Simulation summary

Within DFT-r2SCAN, CsGaTe2 [C2] (remark: without LO-TO splitting) is found to have a highest zone-center phonon frequency of 240 cm⁻¹.

Sb4Al3PAs6 [R3m] was studied in DFT-PBEsol (remark: doubtful: it relaxed to a cell whose proportions differ from the given one's by over 8%), where its lowest optical phonon at the zone centre (negative if imaginary) equals -26.65 cm⁻¹.

NbWVC3 [Cm] was studied in DFT-r2SCAN, where its electron-phonon coupling constant λ equals 0.832 and its electrons' mean free path at 300 K equals 2.096 nm.

BaCaGe4S10 [P1] was studied in DFT-PBEsol, where its mean electron effective mass equals 0.37 electron masses.

TaPtCu4 [F-43m] was studied in DFT-r2SCAN, where its electron-phonon coupling constant λ equals 0.615 and its electrons' mean free path at 300 K equals 2.596 nm.

Within DFT-HSE06, PtCd2 [Cmcm] (with the lattice vectors of PtAg2) is found to have a density of states within about 0.2 eV of the Fermi level of 0.257 states/eV per atom.

Within DFT-r2SCAN, V6CoPd [Pm-3] is found to have a volume of 13.0 Å³ per atom.

Within B3LYP, SnGeSi2O8 [Immm] is found to have a volume of 9.4 Å³ per atom.

Cd3ZnS3Te [R3m] was studied in PBEsol+U, where its theoretical band gap equals 0.79 eV.

tungsten trioxide [P4/nmm] was studied in PET-OMat-S (machine-learned potential), where its volume equals 14.3 Å³ per atom. In the lab, it shows a volume of 13.83 Å³/atom (diffraction).

Within DFT-PBEsol, ZrRuTe [F-43m] is found to have a lowest optical phonon at the zone centre (negative if imaginary) of 186.0 cm⁻¹ and a birefringence (extraordinary less ordinary index) of 0.000.

BeCdHg3S5 [R3m] was studied in DFT-PBEsol, where its bulk modulus equals 63 GPa.

Within SevenNet-0 (machine-learned potential), AgCuCdSiSe4 [I-4] (remark: without LO-TO splitting) is found to have a highest zone-center phonon frequency of 367 cm⁻¹.

Within r2SCAN+rVV10, HfTiFe4 [F-43m] (remark: doubtful) is found to have a formation energy of -0.25 eV per atom.

BaLaPt2Bi2 [P-3m1] was studied in SevenNet-0 (machine-learned potential), where its shear modulus (Hill average) equals 12.95 GPa, its Young's modulus (Hill average) equals 35.78 GPa, its elastic constant C11 equals 91.73 GPa, its elastic constant C12 equals 63.57 GPa, its elastic constant C13 equals 44.66 GPa and its elastic constant C33 equals 41.53 GPa.

Sr2Ga2Al2TeS7 [Cm] was studied in DFT-HSE06 (remark: doubtful: it includes the strain energy of another functional's geometry), where its energy of mixing from SrGaAlTe4 and SrGaAlS4 in the P4/nbm structure equals 20.85 meV/atom.

Zr2ZnAgIn2 [P-6m2] was studied in DFT-HSE06, where its volume equals 20.1 Å³ per atom.

Within BEEF-vdW, CoNiAg [I4mm] is found to have a density of states within about 0.2 eV of the Fermi level of 0.992 states/eV per atom, a mean Fermi velocity of 2.522 10⁵ m/s, a spin polarisation near the Fermi level of -67.97 % and a largest spin moment on one atom of 1.805 μB.

Within SCAN+rVV10, Hf2NbBi [P4/mmm] is found to have a volume of 20.8 Å³ per atom.

Ta3NbAsSb3 [Cm] was studied in PET-OMAD-S (machine-learned potential), where its bulk modulus equals 151 GPa.

Cs2Rb2I3Br [Cm] was studied in DFT-PBEsol, where its theoretical band gap equals 3.56 eV.

La2Pd2SiAs [P-6m2] was studied in DFT-PBEsol, where its elastic constant C33 equals 113.7 GPa, its elastic constant C44 equals 38.84 GPa, its Drude plasma energy (mean over directions) equals 2.986 eV, its Drude plasma energy (in the basal plane) equals 3.518 eV, its Drude plasma energy (along c) equals 1.411 eV and its resistivity times mean free path, ρλ (mean over directions) equals 21.95 10⁻¹⁶ Ω m².

LaAg2Si2 [Fmmm] was studied in DFT-HSE06, where its theoretical band gap equals 0.00 eV.

Nb2Fe [P-3m1] (at 2.5 GPa) was studied in DFT-PBEsol, where its theoretical band gap equals 0.00 eV.